Computed values

NOCl (nitrosyl chloride) [No. 62] by HSE06+D3 → computed smallest direct gap 2.925 eV
Ba2 Bi1 Br1 [No. 166], -2% (0001) biaxial strain by r2SCAN meta-GGA → computed smallest direct gap 1.129 eV
ordered Si0.5Ge0.5 [No. 58] by DFT (PBEsol) → computed smallest direct gap 0.586 eV
As1 In2 Li1 S2 [No. 119] by B3LYP → computed smallest direct gap 1.870 eV
LiTaS3 [Pnma] by evGW0@r2SCAN → computed smallest direct gap 1.383 eV
In6 S3 Se2 Te1 [No. 156] by SCAN0 → computed smallest direct gap 1.497 eV, median energy of the optical transitions 5.885 eV
Br4 I2 K2 Ti1 [No. 12] by r2SCAN meta-GGA → computed smallest direct gap 1.595 eV
Fe1 K1 Se2 [No. 15], -1.5% (001) biaxial strain by HSE06 hybrid DFT → computed smallest direct gap 2.203 eV, largest spin moment on one atom 3.617 μB; vs measured: unstrained Fe1 K1 Se2 (C2/c): ordered moment = 3 μB (for Fe, moment perpendicular to chain)
In5Ga3Se8 [Pm] by HSE06 hybrid DFT → computed smallest direct gap 1.713 eV, hole mass (harmonic mean over directions) 0.439 m_e
ordered GeSe0.5S1.5 [No. 26] by LAK (remark: doubtful: the gap is so narrow that the bands may be crossed or inverted) → computed smallest direct gap 0.935 eV
Li2UO4 (lithium uranate) [No. 65] by r2SCAN meta-GGA → computed smallest direct gap 2.199 eV
Al2 La1 Lu1 O6 [No. 123] by HSE06 hybrid DFT → computed smallest direct gap 5.219 eV
As1 Li3 S3 Te1 [No. 160] by r2SCAN0 → computed smallest direct gap 3.284 eV
Ge1 Mg1 Rb2 S4 [No. 121] by HSE06 hybrid DFT → computed smallest direct gap 4.174 eV, hole mass (harmonic mean over directions) 0.860 m_e
Mg1 Se6 Zn5 [No. 156], lattice fixed to that of MgZn5S6 by DFT (PBEsol) → computed smallest direct gap 1.935 eV
wurtzite cadmium sulfide [No. 186], -0.5% axial strain in the [1-100] direction by mBEEF → computed smallest direct gap 1.881 eV; vs measured: unstrained CdS (P63mc): band gap = 2.4 eV (295 K)
PbZrO3 (lead zirconate) [No. 167], +4.5% [1-100]/[0001] shear strain by DFT-LDA → computed smallest direct gap 2.343 eV
Li1 Ta1 Te2 [No. 194] by GW (G0W0@PBE) → computed smallest direct gap 1.314 eV
La1 Na1 O6 Zr2 [No. 146] by HSE06 hybrid DFT → computed smallest direct gap 5.636 eV
In2 S5 Zn2 [No. 160], -1.5% (11-20) biaxial strain by HSE06+D3 → computed smallest direct gap 1.161 eV, energy relative to the unstrained cell 2.657 meV/atom, mean in-plane stress, positive in tension -1.566 GPa; vs measured: unstrained In2 S5 Zn2 (IIIa, R3m): band gap = 2.62 eV (300 K, direct, E perpendicular to c, reflection)
Al4 In1 P4 Sb1 [No. 160] by HSE06 hybrid DFT → computed smallest direct gap 1.437 eV
Ca3 F18 Ge1 Sn2 [No. 155] by GW (G0W0@r2SCAN) → computed smallest direct gap 10.19 eV, median energy of the optical transitions 18.74 eV
palmierite-type strontium orthovanadate, ε_biax = +3% in the (0001) plane, all other strains zero by B1WC → computed smallest direct gap 5.313 eV; vs measured: unstrained Sr3V2O8 (R-3m): band gap = 3.75 eV (powder, UV-vis diffuse reflectance)
FeSi-type cobalt monosilicide by B3LYP → computed smallest direct gap 0.535 eV